DFT results

1. chalcopyrite FeCuS2: DFT-r2SCAN K0 84 GPa; vs measured: bulk modulus = 77 GPa (chalcopyrite, tetragonal, 300 K, high-pressure powder neutron diffraction)
2. monoclinic Ga2Zn4Ba3 (space group C2/m): DFT-r2SCAN K0 35 GPa
3. monoclinic C6H11NO (space group C2/c): r²SCAN+rVV10 K0 12 GPa
4. tetragonal ZnPt6Nb (space group P4/mmm): DFT-r2SCAN K0 250 GPa
5. cubic Mn2ZnTe4 (space group Fd-3m): r²SCAN+rVV10 K0 54 GPa
6. AgMgInSe3 (space group Cm): r²SCAN+rVV10 K0 52 GPa
7. LaAuAl4Si2 (space group R-3m): DFT-r2SCAN K0 91 GPa
8. monoclinic HfF4·3H2O (space group P2_1/c): r²SCAN+rVV10 K0 34 GPa
9. Ba2MnZn2As2O2 (space group I4/mmm): DFT-r2SCAN K0 68 GPa
10. tetragonal CoYP (space group I4_1md): DFT-r2SCAN K0 127 GPa
11. BaPt3Ga2 (space group P6/mmm): DFT-r2SCAN K0 130 GPa
12. tetragonal MgBaSb2 (space group I4/mmm): r²SCAN+rVV10 K0 39 GPa
13. tetragonal CuCoTa4 (space group P4/mcc): DFT-r2SCAN K0 219 GPa
14. orthorhombic Ba5P9 (space group Fdd2): r²SCAN+rVV10 K0 44 GPa
15. monoclinic C16H10N4 (space group C2): r²SCAN+rVV10 K0 15 GPa
16. monoclinic ScY7O12 (space group C2/c): DFT-r2SCAN K0 151 GPa